Calculated properties

Crystal  Space group  Case  Functional  Atomic volume [A^3/atom]  observed
SrTiN₂  #129  -  HSE06+D3  13.9  -
Y2Zr2N3  R-3m  -  DFT-r2SCAN  15.3  -
Ir3Si  I4/mcm  -  DFT-r2SCAN  13.7  -
TiV₂N  #129  -  DFT-r2SCAN  11.7  -
SrSn₃O₄  #190  -  DFT-r2SCAN  18.2  -
AuAsS  #4  NSP calculation  HSE06+D3  21.3  -
Li₃Nb₃TeO₁₂  #1  -  DFT-r2SCAN  10.9  -
silver aluminium oxide  #194  -  r2SCAN0  10.8  volume = 11.09 Å³/atom (diffraction)
MgTa2O6  Pbcn  -  DFT-HSE06  11.2  MgTa2O6 (P42/mnm): volume = 11.38 Å³/atom (diffraction)
zircon-type ScVO4  I41/amd  -  DFT-r2SCAN  11.7  volume = 11.72 Å³/atom (diffraction)
HfOS  P213  -  r2SCAN+rVV10  15.1  -
ordered Hg₀.₅Cd₀.₅Te  #160  -  HSEsol  34.0  -
Na3Cu3P2  R-3m  -  DFT-r2SCAN  18.3  -
Hf₂GeN  #194  -  DFT-r2SCAN  15.2  -
Nb₈V  #139  -  DFT-r2SCAN  17.6  -
NdHBr₂  #194  -  r2SCAN+rVV10  24.0  -
NiV3S6  P-1  -  DFT-r2SCAN  16.7  -
CaZn₂F₆  #162  -  r2SCAN+rVV10  12.8  -
Sr7Pb3N2  Cmmm  -  DFT-r2SCAN  29.6  -
CaCoN  P42/mmc  -  DFT-r2SCAN  14.9  -
Sc4GaS2  Cmcm  -  DFT-r2SCAN  19.6  -
InSbTe2  R3m  -  DFT-r2SCAN  34.2  -
MgPd₂Si  #62  -  r2SCAN+rVV10  15.5  -
Li₂Ni₃F₈  #12  -  r2SCAN+U  11.1  -
K₂ZrTe₃  #14  -  r2SCAN+rVV10  35.6  -
Ti2Zn2Al  Cmmm  -  DFT-r2SCAN  15.4  -
AgCuAl₂S₄  #82  -  DFT-HSE06  20.0  -
HfSb  #63  -  DFT-r2SCAN  22.9  -
spinel manganese thiochromite  #227  -  DFT-r2SCAN  18.4  volume = 18.45 Å³/atom (diffraction)
mercuric molybdate  #15  -  DFT-r2SCAN  13.8  volume = 13.58 Å³/atom (diffraction)
Bi4Te5S  Cm  -  HSE06+D3  31.2  -
Pm₄HgS₂  #166  -  r2SCAN+rVV10  27.1  -